Q: What does r²SCAN give for MgNiFe4O8 [R3m] (-2.4% biaxial strain in the (0001) plane) (remark: not the ground state)?
A: The lattice strain Δd/d0 of the (0001) planes is 2.229 %.

Task: estimate the GGA-PBEsol result for PbPt₂O₃ [Cmmm].
Answer: density of electronic states g(E) within roughly 0.2 eV on either side of the Fermi level 0.476 states/eV per atom

Q: What does PET-MAD-S 1.6+D3(BJ) (machine-learned potential) give for HfZr3O8 [Pmm2] (+0.8% biaxial strain in the (100) plane)?
A: The strain energy Es is 1.377 meV/atom and the average in-plane stress (tensile positive) is 2.397 GPa.

Q: What does r²SCAN give for ordered Sn₀.₇₅Si₀.₂₅O₂ [R-3] (uniaxially strained by +2% along [11-20])?
A: The strain energy Es is 4.090 meV/atom and the applied uniaxial stress (σ > 0 for tension) is 6.682 GPa.

Task: estimate the WC result for InGaAl₂Se₆ [R3].
Answer: K0 70 GPa

Task: estimate the r²SCAN result for CdHgS2 [R3m].
Answer: unit-cell edge length a 4.184 Å, unit-cell edge length c 20.43 Å, crystallographic density Dx 6.066 g/cc, nearest-neighbor distance averaged over all atoms 2.555 Å, minimum first-shell distance around S 2.550 Å and maximum distance from S to its first-shell neighbors 2.570 Å

Q: What does GGA-PBE give for NbWMo₂ [P2/m] (under biaxial strain of -2% in the (001) plane)?
A: The unit-cell edge length a is 2.716 Å, the b is 4.417 Å, the unit-cell edge length c is 5.420 Å, the crystallographic density Dx is 12.11 g/cc, the nearest-neighbor distance averaged over all atoms is 2.716 Å and the minimum first-shell distance around Nb is 2.716 Å.

Task: estimate the PET-OMAD-S (machine-learned potential) result for Ta₂N₂PBr [Pc].
Answer: lowest q = 0 optical phonon frequency ν_opt (minus sign if imaginary) -212.9 1/cm

Q: What does GGA-PBEsol give for HoOs₂Pb₂ [I4/mmm]?
A: The net magnetic moment μ is 0.71 μB/atom.

Task: estimate the LDA (VWN) result for WHfCN [P4/mmm] (on the lattice of TiHfCN).
Answer: density of electronic states g(E) within roughly 0.2 eV on either side of the Fermi level 0.483 states/eV per atom and avg. Fermi velocity vF 6.529 10⁵ m/s

Task: estimate the GGA-PBEsol result for Sr₂SnPbO₆ [P4mm].
Answer: enthalpy of formation -2.00 eV per atom

Q: What does GGA-PBEsol give for LiFeS₂O₈ [C2/m] (under 2 GPa pressure)?
A: The unit-cell edge length a is 7.799 Å, the b is 5.181 Å, the unit-cell edge length c is 6.373 Å, the crystallographic density Dx is 3.289 g/cc, the nearest-neighbor distance averaged over all atoms is 1.554 Å and the minimum first-shell distance around S is 1.437 Å.

Q: What does SevenNet-l3i5 (machine-learned potential) give for Co2PtAl2 [I4/mmm]?
A: The enthalpy of formation is -0.64 eV per atom.

Q: What does PBE+D3(BJ) give for Mo₂V₂S₇Se [Pm] (uniaxially strained by -1% along [001])?
A: The maximum distance from V to its first-shell neighbors is 2.348 Å and the average lateral strain is 0.053 %.

Task: estimate the MACE-MPA-0 (machine-learned potential) result for antifluorite Rb2S [Fm-3m].
Answer: V/N 39.9 Å^3/atom
In experiments on it, the volume is 37.31 Å³/atom (diffraction).

Q: What does GGA-PBEsol give for MgHg3SeTe3 [P4/mmm] (remark: doubtful)?
A: The density of electronic states g(E) within roughly 0.2 eV on either side of the Fermi level is 0.448 states/eV per atom.